Simulation summary

Sr2O5I (C2) by DFT-r2SCAN -> electronic DOS in a window of about ±0.2 eV centered on the Fermi energy 0.435 states/eV per atom
ZrTe (P-6m2, #187), uniaxial strain ∥ [11-20]: +1.5% by DFT (LDA) -> softest optical mode frequency at q = 0 (negative if unstable) 210.5 cm-1
BaSr (Fd-3m, #227) by DFT (LDA) -> electronic DOS in a window of about ±0.2 eV centered on the Fermi energy 1.569 states/eV per atom, average vF 2.345 10⁵ m/s
MgGa (R-3m, #166) by DFT-PBEsol -> electronic DOS in a window of about ±0.2 eV centered on the Fermi energy 0.362 states/eV per atom, average vF 11.78 10⁵ m/s, direction-averaged ωp 9.199 eV, unscreened plasma energy in the basal plane 9.552 eV, intraband plasma frequency ωp (E ∥ c) 8.451 eV, product of resistivity and electron mean free path, averaged over directions 7.646 10⁻¹⁶ Ω m²
Ca2MgIn3Zn6 (I4mm, #107) by DFT-PBEsol -> calculated VBM–CBM gap 0.00 eV
Mg2SnGeAs4 (I-4, #82) by DFT-PBEsol -> conduction-band effective mass 0.06 mₑ
GaB4N3P2 (Imm2, #44) by DFT-r2SCAN -> formation energy from the elements -0.23 eV/atom
HgS (Pmmn, #59) by DFT-PBEsol -> VRH shear modulus G 9.73 GPa, Hill Young's modulus EH 27.14 GPa, νH 0.394, polycrystalline longitudinal elastic wave velocity vl 2.844 km/s, isotropic aggregate VS 1.188 km/s, Debye temperature derived from elastic moduli 131.7 K; vs experiment: HgS (cinnabar, P3121): longitudinal speed of sound 2.4 km/s, transverse speed of sound 1.27 km/s; HgS (phase not stated): Debye temperature 152 K (calorimetric, extrapolated to 0 K)
BaCu2BP (I4mm) by DFT-r2SCAN -> mean atomic volume 17.7 A^3/atom
AlGeTe (R-3m, #166) by rev-vdW-DF2 -> cell parameter a 4.080 angstrom, unit-cell parameter c 35.49 angstrom, crystal density 4.424 g/cm³, average distance from each atom to its closest neighbor 2.537 angstrom
MgCd2As2 (P-3m1, #164) by DFT-PBEsol -> bulk elastic modulus 60 GPa
LiScBr4 (P2/m, #10) by DFT-r2SCAN (remark: doubtful) -> directionally averaged hole effective mass (harmonic mean) 1.321 mₑ
Fe6Al3VSi2 (Cmmm, #65) by AM05 -> electronic DOS in a window of about ±0.4 eV centered on the Fermi energy 0.758 states/eV per atom
Hf4SnPbAs6 (I-42m, #121) by DFT-r2SCAN -> softest optical mode frequency at q = 0 (negative if unstable) 34.20 cm-1
Ti3Co2In3 (P-62m, #189) by DFT-r2SCAN -> formation energy from the elements -0.26 eV/atom
Ge6SiC (P3m1) by DFT (LDA) -> electronic DOS in a window of about ±0.2 eV centered on the Fermi energy 0.091 states/eV per atom
ThOsH6 (R-3m), at 4 GPa by DFT-PBEsol -> mean atomic volume 8.0 A^3/atom
LaAu2AgAl2 (P-3m1, #164) by SevenNet-l3i5 (machine-learned potential) (remark: without LO-TO splitting) -> highest optical phonon frequency at Γ 230 cm-1
LiTl2AlCl6 (Fm-3m) by DFT-HSE06 -> formation energy from the elements -1.47 eV/atom
Mg2GeS4 (I-42m) by MACE-MPA-0 (machine-learned potential) -> formation energy from the elements -0.95 eV/atom
MnSiO3 (R-3, #148) by optB88-vdW -> total magnetic moment per atom 0.00 μB/atom
Ta2MnVPt4 (Cmmm) by DFT-PBEsol -> formation energy from the elements -0.60 eV/atom
Ta2CoAl3 (R-3m, #166), at a pressure of 5 GPa by EAM (force field) (remark: doubtful: it relaxed to a cell whose proportions differ from the given one's by over 8%) -> mean atomic volume 15.4 A^3/atom
fergusonite LaNbO4 by HISS -> calculated Eg^dir 6.160 eV; vs experiment: optical gap 4.35 eV (from a fit that allows for excitons, at an unstated temperature, by diffuse reflectance, on a powder)
CuGeP2 (I-42d, #122), +1% isotropic strain within the (001) plane by DFT-HSE06 -> calculated VBM–CBM gap 0.00 eV
CuAsSe (P-3m1, #164) by DFT-PBEsol -> electronic DOS in a window of about ±0.2 eV centered on the Fermi energy 0.300 states/eV per atom, direction-averaged ωp 3.402 eV, unscreened plasma energy in the basal plane 3.466 eV, intraband plasma frequency ωp (E ∥ c) 3.272 eV, product of resistivity and electron mean free path, averaged over directions 24.33 10⁻¹⁶ Ω m², in-plane ρ0 × λ (⊥ c) 23.02 10⁻¹⁶ Ω m²
PtNi5Sn2 (I4/mmm, #139) by DFT-PBEsol -> bulk elastic modulus 197 GPa
CdI2-type SnSe2, under uniaxial strain of +4.5% in the [11-20] direction, other dimensions fixed by r2SCAN+rVV10 -> strain energy 16.42 meV atom⁻¹, axial stress under uniaxial loading (tensile positive) 4.174 GPa
ZrNbRu2 (Fm-3m, #225) by TM -> formation energy from the elements -0.41 eV/atom
TaRhPtPd (I-4m2, #119) by DFT-r2SCAN -> cell parameter a 3.949 angstrom, unit-cell parameter c 7.746 angstrom, crystal density 16.09 g/cm³, average distance from each atom to its closest neighbor 2.766 angstrom
W2GaSi3 (P4mm, #99) by PET-OMat-S (machine-learned potential) -> bulk elastic modulus 194 GPa
Mg3Zn2HgS6 (P3m1) by PET-OMat-S (machine-learned potential) -> single-crystal elastic constant C44 18.38 GPa, νH 0.340, polycrystalline longitudinal elastic wave velocity vl 4.852 km/s, isotropic aggregate VS 2.392 km/s, Debye temperature derived from elastic moduli 282.2 K